{"formula": "TaMoS2Se2", "sg": "P-6m2", "xc": "PBE+D3(BJ)", "DOS within ~0.2 eV of EF [states/eV per atom]": 0.448}
{"formula": "Ti2AgCu3", "sg": "P3m1", "xc": "PBEsol", "V/N [Å³ per atom]": 13.9}
{"formula": "TiSi3C4", "sg": "R3m", "xc": "GFN1-xTB (tight binding)", "elastic constant C13 [GPa]": 99.42, "elastic constant C33 [GPa]": 331.8, "elastic constant C44 [GPa]": 64.61, "Hill-averaged Poisson ratio": 0.291}
{"formula": "SnSSe", "sg": "P3m1", "case": "+1.2% biaxial strain in the (0001) plane", "xc": "PBE0@PBE", "calculated direct band gap [eV]": 2.115}
{"formula": "Sn2PbSi", "sg": "R3m", "xc": "PBEsol", "ρ [g/cc]": 6.103, "nearest-neighbor distance averaged over all atoms [Å]": 2.717, "a-axis lattice constant [Å]": 4.463, "lattice parameter c [Å]": 22.36, "average of the 4 shortest interatomic distances from the Pb site [Å]": 2.793}
{"formula": "C", "case": "2D slab, uniaxial ΔL/L0 = -1% along the in-plane direction orthogonal to a shortest lattice vector", "xc": "LDA", "remark": "doubtful: the k-mesh, or the interpolation on it, may be too coarse; without LO-TO splitting", "top zone-centre optical mode [cm-1]": 1641}
{"formula": "Y3AlIn2N6", "sg": "P31m", "xc": "PBEsol", "V/N [Å³ per atom]": 15.6}
{"formula": "In2Ga5P7", "sg": "R3m", "case": "(0001) plane strained biaxially by -1.5%", "xc": "PBE", "me* [m0]": 0.09}
{"formula": "Zr2GeSiO8", "sg": "I-4", "xc": "r2SCAN", "calculated direct band gap [eV]": 4.851}
{"formula": "Na2SrSnO4", "sg": "P-6m2", "case": "-0.8% uniaxial strain along [0001]", "xc": "PBE", "a-axis lattice constant [Å]": 4.045, "lattice parameter c [Å]": 9.296, "ρ [g/cc]": 3.988, "nearest-neighbor distance averaged over all atoms [Å]": 2.184, "shortest center-to-vertex distance in the Sn coordination polyhedron [Å]": 1.951, "longest Sn bond length in the first coordination shell [Å]": 1.951}
{"formula": "Sr2TiSnO6", "sg": "P4/mmm", "case": "at 2.5 GPa", "xc": "PBEsol", "remark": "doubtful", "direction-averaged hole mass mh (harmonic mean) [m0]": 1.070}
{"formula": "Ga3O4", "sg": "Fd-3m", "xc": "LDA", "DOS within ~0.4 eV of EF [states/eV per atom]": 0.204}
{"formula": "NbSi2C3", "sg": "I-4m2", "case": "-3% axial strain in the [001] direction", "xc": "r2SCAN", "average strain perpendicular to the loading direction [%]": 1.056}
{"formula": "In2GaP2Sb", "sg": "P3m1", "case": "on the lattice of In2GaAs2Sb", "xc": "PBEsol", "nearest-neighbor distance averaged over all atoms [Å]": 2.563, "average of the 4 shortest interatomic distances from the P site [Å]": 2.575}
{"formula": "LiSbS2", "sg": "P3m1", "xc": "r2SCAN", "direction-averaged hole mass mh (harmonic mean) [m0]": 0.167}
{"formula": "SiGe3", "sg": "P3m1", "xc": "GFN1-xTB (tight binding)", "remark": "without LO-TO splitting", "top zone-centre optical mode [cm-1]": 324}
{"formula": "PdNiS2", "sg": "Pmm2", "xc": "PET-OMat-S (machine-learned potential)", "lowest Γ-point phonon frequency excluding acoustic modes (imaginary reported as negative) [cm-1]": 51.74}
{"formula": "ZnP3", "sg": "R-3m", "xc": "PBEsol", "DOS within ~0.2 eV of EF [states/eV per atom]": 0.513}
{"formula": "GeZrO3", "sg": "Pnma", "xc": "PBE", "direction-averaged hole mass mh (harmonic mean) [m0]": 1.725}
{"formula": "SiGe", "sg": "P-3m1", "xc": "GFN1-xTB (tight binding)", "Debye temperature ΘD from the average sound velocity [K]": 374.1}
{"formula": "W", "sg": "Fm-3m", "xc": "PBEsol+SOC", "V/N [Å³ per atom]": 16.0, "experiment": "W (Im-3m): volume 15.85 Å³/atom (298 K, diffraction)"}
{"formula": "Cd2SeTe", "sg": "R3m", "xc": "B3PW91", "calculated direct band gap [eV]": 1.117}
{"formula": "WMo3S8", "sg": "Pmm2", "case": "at a pressure of 1.5 GPa", "xc": "HSE06@PBE", "calculated E_gap [eV]": 1.16}
{"formula": "Hf2WMo3N6", "sg": "P3m1", "case": "(0001) plane strained biaxially by -1.5%", "xc": "r2SCAN", "calculated E_gap [eV]": 0.00}